Simulation summary

According to DFT (PBEsol), table salt has a bulk modulus B of 26 GPa. As measured, it has a bulk modulus of 26.6 GPa (4.2 K).
According to PET-OMAD-S (machine-learned potential), TiSnS₄ (I4̄, no. 82) has a bulk modulus B of 13 GPa.